wurtzite InAs [P63mc] was studied in PBE, where its C44 equals 20.15 GPa.

L12 Ni3Ge [No. 221] was studied in LDA, where its C44 equals 125.7 GPa, its ν (Hill average) equals 0.312, its polycrystalline longitudinal sound velocity equals 6.280 km s⁻¹, its transverse elastic wave velocity in the polycrystal equals 3.281 km s⁻¹ and its Debye temperature from elastic constants equals 497.6 K. Experiment gives it a C44 of 103 GPa (single crystal).

Within PBEsol, B2 RuAl [No. 221] is found to have a C44 of 138.1 GPa, a ν (Hill average) of 0.275, a polycrystalline longitudinal sound velocity of 6.829 km s⁻¹, a transverse elastic wave velocity in the polycrystal of 3.805 km s⁻¹ and a Debye temperature from elastic constants of 534.2 K. When RuAl (Pm-3m) is measured, the Poisson's ratio is 0.28 (polycrystal, experimental column of Table 8).

Within MACE-MPA-0 (machine-learned potential), L10 FePd [No. 123] is found to have a C44 of 96.05 GPa.